Simulation summary

compound & space group & case & method & remark & result & measured \\
\hline
ZrSnO4 & P2/c & - & hybrid DFT (HSE06) & - & calculated lowest direct bandgap 5.40 eV; bandgap calculated with spin–orbit coupling (SOC) 5.24 eV & - \\
CrNiAs2 & Pnnm & - & DFT (r2SCAN) & - & net magnetic moment μ 0.0 μB per atom & - \\
Zn3Al2S6 & R3 & (01-12) surface plane & DFT (r2SCAN) & - & E_surf 0.7 J/m2 & - \\
Sc5Se2 & C2/c & - & DFT (r2SCAN) & - & formation enthalpy -1.0 eV/atom & - \\
HfTa3N6 & P21/m & - & PBEsol+DMFT at 600 K, paramagnetic & - & m*/m_band (DMFT) 1.05; γ_DMFT per f.u. 5.5 mJ/(mol K²); DMFT instantaneous local magnetic moment 1.445 Bohr magnetons; long-lived local magnetic moment (DMFT) 0.06 Bohr magnetons; PM-state E_gap (DMFT) 0.0 eV & - \\
GdBiO3 & Pnma & - & DFT (r2SCAN) & - & formation enthalpy -2.5 eV/atom & - \\
Mn5Co3 & Cmmm & transition: Curie & DFT (r2SCAN) & - & magnetic energy difference E_disordered − E_ordered 263 meV per spin; proportion of spin magnitude preserved under magnetic disorder 100 %; pressure difference Δp (magnetically disordered minus ordered) 4.2 GPa & - \\
AgCoPO4 & Pnma & - & the RPA on the spins' coupling (on r²SCAN+U's orbitals) & - & FM stabilisation energy in the random-phase approximation (RPA) -6 meV per magnetic atom; superexchange interaction via one bridging anion in the random-phase approximation -1.4 meV & - \\
MnTe & F-43m & (100) surface & DFT (r2SCAN) & may be polar & E_surf 1.4 J/m2 & - \\
Na2MoF6 & P-31m & - & r²SCAN+U & - & formation enthalpy -2.9 eV/atom & - \\
MnRuAs4 & P2/m & - & DFT (r2SCAN) & - & K0 99 GPa & - \\
antiperovskite Ca3SbN & - & (110) surface plane & r²SCAN+rVV10 & may be polar & E_surf 1.8 J/m2 & - \\
Sr3MgSb2O9 & P-3m1 & - & DFT (r2SCAN) & - & cell volume per atom 13 Å^3/atom & - \\
Lu3Th & P6_3/mmc & - & DFT (r2SCAN) & - & maximum local magnetic moment 0.21 Bohr magnetons; μ0M 0.09 T; absolute value of the spin polarization at EF 8 %; ferromagnetic stabilization energy relative to the lowest competing magnetic order 4 meV per magnetic atom & - \\
D019 Co3Pt & - & (10-11) surface plane & DFT (r2SCAN) & - & E_vac − EF 4.5 eV & - \\
Cu2MgSiSeS3 & Pmn2_1 & - & DD-r²SCANH with spin-orbit coupling & - & minimum direct energy gap less the fundamental gap with the dielectric-dependent hybrid DD-r²SCANH 0.00 eV & - \\
TiVS3 & P21/m & - & DFT (r2SCAN) & - & cell volume per atom 18 Å^3/atom & - \\
Lu2Fe3O7 & P63/mmc & - & DFT (r2SCAN) & - & mass density 7.22 g cm⁻³; energy relative to competing phases 40 meV/atom; cohesive energy 6.07 eV/atom & - \\
EuZnGe & P6_3/mmc & - & DFT (r2SCAN) & - & formation enthalpy -0.7 eV/atom & - \\
Pd3Se8 & R-3 & - & DFT (r2SCAN) & - & upper d-band edge (occupied states) -1.92 eV & - \\
ScSb3Te6 & P2_1/m & - & r²SCAN+rVV10 & - & mass density 6.06 g cm⁻³; energy relative to competing phases 71 meV/atom; cohesive energy 3.15 eV/atom & - \\
CrMn3P4 & Pm & - & DFT (r2SCAN) & - & maximum local magnetic moment 2.97 Bohr magnetons; μ0M 0.00 T; absolute value of the spin polarization at EF 0.00 %; ferromagnetic stabilization energy relative to the lowest competing magnetic order -15 meV per magnetic atom & - \\
LiBa2GaS4 & P2_1/m & - & r²SCAN+rVV10 & - & cell volume per atom 25 Å^3/atom & - \\
Th4P3S & R-3m & - & DFT (r2SCAN) & - & cell volume per atom 25 Å^3/atom & - \\
AgCoF6 & P-1 & - & r²SCAN+U+rVV10 & - & mass density 4.65 g cm⁻³ & - \\
ordered In2Se0.5S2.5 & Imma & - & r²SCANh & - & calculated lowest direct bandgap 1.61 eV; bandgap calculated with spin–orbit coupling (SOC) 1.52 eV; mass density 4.80 g cm⁻³; energy relative to competing phases -2 meV/atom & - \\
L10-ordered FeAu & - & - & DFT (r2SCAN) & - & shear modulus of elasticity 49 GPa; Young's modulus of elasticity 134 GPa & - \\
germanium & - & - & hybrid DFT (HSE06) & - & calculated lowest direct bandgap 0.77 eV & - \\
Sc7Ni2Te2 & Imm2 & - & DFT (r2SCAN) & - & cell volume per atom 22 Å^3/atom & - \\
strontium pyroniobate & P2_1 & - & hybrid DFT (HSE06) & - & calculated bandgap 4.3 eV & Sr2Nb2O7 (layered perovskite, Cmc21): band gap = 3.87 eV (powder, UV-vis diffuse reflectance spectroscopy) \\
LaAu & Pm-3m & - & DFT (r2SCAN) & - & shear modulus of elasticity 20 GPa; Young's modulus of elasticity 55 GPa & - \\
K2BiF5 & Pnma & - & hybrid DFT (HSE06) & - & calculated lowest direct bandgap 6.13 eV & - \\